First-principles data

When V3PdHg8 (P4/mmm) is calculated with GGA-PBE, the ΔHf is 0.27 eV/atom.
We ran GGA-PBEsol on SnGe2N4 (P21/m) (-0.5% biaxial strain in the (100) plane) and found that its calculated minimum vertical band gap is 1.180 eV.
When cubic lead titanate (Pm-3m) is calculated with AM05, the calculated band gap is 1.61 eV.
We ran MACE-MPA-0 (machine-learned potential) on InCuO (P4322) and found that its volume is 17.6 Å³/atom.
We ran PET-MAD-S 1.6 (machine-learned potential) on AlHg (P-6m2) (remark: doubtful: it relaxed to a cell whose proportions differ from the given one's by over 8%) and found that its ΔHf is 0.25 eV/atom.
We ran MACE-MPA-0+D3(BJ) (machine-learned potential) on LuNbO4 (P-4m2) and found that its ΔHf is -3.19 eV/atom.
We ran GFN1-xTB (tight binding) on body-centered cubic niobium (at 4 GPa) and found that its volume is 18.4 Å³/atom. Experimentally, Nb (Im-3m) at ambient pressure has a volume of 17.98 Å³/atom (diffraction).
When Pt7PdGeSi7 (Pm) (+1.5% uniaxial strain along [001]) is calculated with r²SCAN, the distance from silicon to the furthest atom in its first coordination sphere is 2.898 Å and the strain averaged over the two transverse directions is -0.505 %.